Calculated properties

crystal & symmetry & case & functional & remark & result & experiment \\
\hline
Ru$_{5}$Hf$_{2}$N$_{7}$ & C2/m, monoclinic & - & PET-OMAD-S (machine-learned potential) & - & bulk modulus 274 GPa & - \\
PtZrGe & F$\bar{4}$3m, cubic & - & PBE & - & calculated band gap 1.26 eV & - \\
h-ScN & P63/mmc & - & PBEsol & doubtful & static dielectric constant 34.6 & ScN (Fm-3m): static permittivity 29.5 (film, spectroscopic ellipsometry) \\
Ni$_{4}$ZrCaGe$_{4}$ & C2/m, monoclinic & - & PET-OMat-S (machine-learned potential) & - & volume 15.7 Å³ per atom & - \\
SnZr$_{3}$Ba$_{4}$O$_{12}$ & P4/mmm, tetragonal & +2% (001) biaxial strain & r2SCAN & - & lowest optical phonon at the zone centre (negative if imaginary) 55.96 cm⁻¹ & - \\
fluorite-type Al$_{2}$Pt & Fm$\bar{3}$m, cubic & +2% (001) biaxial strain & PET-OMAD-S (machine-learned potential) & - & lowest optical phonon at the zone centre (negative if imaginary) 227.0 cm⁻¹ & - \\
WNbS2Se2 & P-6m2 & - & LDA (VWN) & - & density of states within about 0.2 eV of the Fermi level 0.483 states/eV per atom & - \\
PbCs$_{2}$GeI$_{6}$ & P4/mmm, tetragonal & - & HSE03 & - & calculated band gap 1.24 eV & - \\